PBE predicts that orthorhombic Hf2LaNaO6 in Cmmm (remark: doubtful) has a hole conductivity effective mass (directional harmonic mean) of 1.599 m_0. SCAN gives fcc copper a V/N of 11.4 A^3/atom. Measurements on Cu (Fm-3m) find a volume of 11.49 Å³/atom (180 K, diffraction). LDA predicts that rutile titanium dioxide (+1.5% (100) biaxial strain) (remark: without LO-TO splitting) has a highest phonon wavenumber at q = 0 (without LO–TO splitting) of 811 1/cm. As measured, unstrained TiO2 (rutile, P42/mnm) has a highest zone-centre phonon of 826 cm⁻¹ (single crystal, B2g mode). LDA (VWN) predicts that A15 PbV3 (-1.6% uniaxial strain parallel to [111]) has a mean density of states in a window of roughly ±0.2 eV centred on EF of 1.391 states/eV per atom. PBEsol gives α-Si3N4 in P31c (+2.4% uniaxial strain along [11-20]) a calculated electronic band gap of 4.26 eV. In experiments on unstrained Si3N4 (P31c), the optical gap is 5.6 eV (powder, diffuse reflectance edge). SevenNet-0+D3(BJ) (machine-learned potential) gives trigonal SeTeW in P-3m1 (-1% (0001) biaxial strain) a wavenumber of the lowest-lying optical phonon at the Brillouin zone centre (negative if imaginary) of 16.95 1/cm. GFN1-xTB (tight binding) gives trigonal ordered In0.5Ga0.5N in P3m1 a V/N of 15.0 A^3/atom. PBEsol gives RbPbI2Br in Pmmm a V/N of 43.1 A^3/atom.